First-principles data

## InP, under uniaxial strain of -1.5% in the [001] direction
PBEsol results
atomic volume: 25.2 A^3/atom
measured: unstrained InP (F-43m): volume = 25.41 Å³/atom (diffraction)

## hexagonal close-packed Lu, at 4 gigapascals
r²SCAN results
remark: without LO-TO splitting
maximum zone-center phonon frequency (no LO-TO splitting): 142 cm⁻¹

## MoTiN [No. 109]
PBEsol results
compression modulus: 200 GPa

## HfOs [Pm-3m]
AM05 results
DOS within ~0.2 eV of EF: 0.178 states/eV per atom
Hill-averaged shear modulus GH: 127.5 GPa
modulus of elasticity (Hill average): 325.9 GPa
single-crystal elastic constant C11: 442.8 GPa
single-crystal elastic constant C12: 146.4 GPa
single-crystal elastic constant C44: 115.3 GPa